Calculated properties

Task: estimate the LDA result for Ti3P2Se3 [P-62m].
Answer: electronic density of states near the Fermi level (within about 0.2 eV) 0.477 states/eV per atom

Task: estimate the SCAN result for rutile WO2 [P42/mnm].
Answer: electronic density of states near the Fermi level (within about 0.2 eV) 0.261 states/eV per atom

Task: estimate the PBEsol result for a 2D sheet of NbSe2 (+2% uniaxial strain along the shortest lattice vector).
Answer: electronic density of states near the Fermi level (within about 0.2 eV) 0.871 states/eV per atom, strain energy per atom 2.834 meV/atom and uniaxial stress as force per unit width (positive for tension) 1.501 N/m

Task: estimate the PBE result for HfSi [Cmmm].
Answer: electronic density of states near the Fermi level (within about 0.2 eV) 0.473 states/eV per atom

Task: estimate the r2SCAN result for SrSnSi2 [P4/mmm] (at 0.5 GPa) (remark: doubtful).
Answer: electronic density of states near the Fermi level (within about 0.2 eV) 0.488 states/eV per atom and mean Fermi velocity ⟨v_F⟩ 5.813 10⁵ m/s

Task: estimate the PBE result for MgAg4Sb2 [R-3m].
Answer: electronic density of states near the Fermi level (within about 0.2 eV) 0.215 states/eV per atom

Q: What does r2SCAN give for TiTaWSi6 [P2] (-1.5% uniaxial strain along [001])?
A: The electronic density of states near the Fermi level (within about 0.2 eV) is 0.309 states/eV per atom, the strain energy per atom is 3.776 meV/atom and the uniaxial normal stress (compression negative) is -5.762 GPa.

Q: What does PBE give for CdHgBiCl [P3m1] (at 0.5 GPa)?
A: The electronic density of states near the Fermi level (within about 0.2 eV) is 0.258 states/eV per atom.

Task: estimate the PBE result for ScIrSi3 [I4mm].
Answer: electronic density of states near the Fermi level (within about 0.2 eV) 0.307 states/eV per atom

Task: estimate the r2SCAN result for body-centered cubic Nb.
Answer: electronic density of states near the Fermi level (within about 0.2 eV) 1.454 states/eV per atom and mean Fermi velocity ⟨v_F⟩ 5.852 10⁵ m/s

Q: What does rSCAN give for ZrN [P63/mmc]?
A: The electronic density of states near the Fermi level (within about 0.2 eV) is 0.321 states/eV per atom.

Q: What does PBE give for D019 Fe3Sn (ferromagnetic configuration)?
A: The electronic density of states near the Fermi level (within about 0.2 eV) is 0.635 states/eV per atom, the spin polarization ratio near the Fermi energy is -2.72 % and the maximum site-projected spin moment is 2.336 μB.
Experiment gives Fe3Sn (P63/mmc) an ordered moment of 2.27 μB (single crystal, for Fe, 2 K, SQUID saturation magnetisation per Fe).

Q: What does PBE give for NdNi2Ge2 [I4/mmm]?
A: The electronic density of states near the Fermi level (within about 0.2 eV) is 1.964 states/eV per atom, the spin polarization ratio near the Fermi energy is 56.88 % and the maximum site-projected spin moment is 3.080 μB.

Q: What does PBE give for Ir6PbGe [P-6m2] (remark: doubtful)?
A: The electronic density of states near the Fermi level (within about 0.2 eV) is 0.641 states/eV per atom.

Task: estimate the PBE+D4 result for ordered In0.25Ga0.75Te [P3m1] (remark: doubtful).
Answer: electronic density of states near the Fermi level (within about 0.2 eV) 0.019 states/eV per atom

Task: estimate the LDA result for ScVC2 [R-3m].
Answer: electronic density of states near the Fermi level (within about 0.2 eV) 0.214 states/eV per atom and mean Fermi velocity ⟨v_F⟩ 4.010 10⁵ m/s

Q: What does r2SCAN+rVV10 give for Sn2Ge5C [R3m]?
A: The electronic density of states near the Fermi level (within about 0.2 eV) is 0.073 states/eV per atom.

Q: What does PBEsol give for cubic perovskite SrNbO3 ((001) plane strained biaxially by -2.25%)?
A: The electronic density of states near the Fermi level (within about 0.2 eV) is 0.226 states/eV per atom, the strain energy per atom is 18.00 meV/atom and the average in-plane normal stress (+ tensile, − compressive) is -10.49 GPa.

Task: estimate the r2SCAN result for ordered Ta0.5Nb0.5Ru3 [P4/mmm] (shear strain of +2.4% between the [001] and [110] directions).
Answer: electronic density of states near the Fermi level (within about 0.2 eV) 1.096 states/eV per atom, strain energy per atom 4.973 meV/atom and shear stress component 4.448 GPa

Task: estimate the r2SCAN result for CoNiSi2 [Pmm2].
Answer: electronic density of states near the Fermi level (within about 0.2 eV) 0.244 states/eV per atom, mean Fermi velocity ⟨v_F⟩ 5.180 10⁵ m/s, spin polarization ratio near the Fermi energy -30.19 % and maximum site-projected spin moment 0.555 μB

Q: What does PBE give for MoFeSn [P63/mmc] ((0001) plane strained biaxially by -3%)?
A: The electronic density of states near the Fermi level (within about 0.2 eV) is 0.811 states/eV per atom and the maximum site-projected spin moment is 1.991 μB.

Task: estimate the MS2 result for AuCu [Pm-3m].
Answer: electronic density of states near the Fermi level (within about 0.2 eV) 0.320 states/eV per atom

Q: What does PBE give for Cs2AuInI6 [P4/mmm]?
A: The electronic density of states near the Fermi level (within about 0.2 eV) is 0.119 states/eV per atom.

Q: What does vdW-DF-C09 give for CrVS4 [P-6m2] (shear strain of +4.5% between the [11-20] and [0001] directions)?
A: The electronic density of states near the Fermi level (within about 0.2 eV) is 0.454 states/eV per atom, the spin polarization ratio near the Fermi energy is -13.45 %, the maximum site-projected spin moment is 0.361 μB, the strain energy per atom is 1.871 meV/atom and the shear stress component is 0.755 GPa.

Q: What does PBEsol give for AgIn3 [I4/mmm] (under biaxial strain of +2% in the (001) plane, other dimensions fixed)?
A: The electronic density of states near the Fermi level (within about 0.2 eV) is 0.416 states/eV per atom, the mean Fermi velocity ⟨v_F⟩ is 12.60 10⁵ m/s, the strain energy per atom is 5.695 meV/atom and the average in-plane normal stress (+ tensile, − compressive) is 2.382 GPa.

Q: What does PBE give for Pd5GaAs [P4/mmm] (under uniaxial strain of +1% in the [110] direction)?
A: The electronic density of states near the Fermi level (within about 0.2 eV) is 0.127 states/eV per atom.

Q: What does PBEsol give for VNbCN [P4/mmm] (-1.2% biaxial strain in the (001) plane)?
A: The electronic density of states near the Fermi level (within about 0.2 eV) is 0.516 states/eV per atom, the mean Fermi velocity ⟨v_F⟩ is 5.492 10⁵ m/s, the strain energy per atom is 7.577 meV/atom and the average in-plane normal stress (+ tensile, − compressive) is -10.66 GPa.

Q: What does PBEsol give for Fe2CoNi [Cm] (at 10 GPa)?
A: The electronic density of states near the Fermi level (within about 0.2 eV) is 0.960 states/eV per atom, the mean Fermi velocity ⟨v_F⟩ is 2.534 10⁵ m/s, the spin polarization ratio near the Fermi energy is -45.64 % and the maximum site-projected spin moment is 2.502 μB.

Task: estimate the r2SCAN+rVV10 result for CoPS3 [C2/m].
Answer: electronic density of states near the Fermi level (within about 0.2 eV) 0.392 states/eV per atom

Q: What does PBE give for Hf2TiN3 [P-3m1] ((0001) plane strained biaxially by +3%)?
A: The electronic density of states near the Fermi level (within about 0.2 eV) is 0.363 states/eV per atom, the strain energy per atom is 27.54 meV/atom and the average in-plane normal stress (+ tensile, − compressive) is 13.35 GPa.

Q: What does vdW-DF2 give for TaReS2Se2 [P3m1]?
A: The electronic density of states near the Fermi level (within about 0.2 eV) is 0.758 states/eV per atom and the maximum site-projected spin moment is 0.000 μB.

Q: What does LDA give for AuGaSe2 [P-3m1]?
A: The electronic density of states near the Fermi level (within about 0.2 eV) is 0.380 states/eV per atom and the mean Fermi velocity ⟨v_F⟩ is 5.775 10⁵ m/s.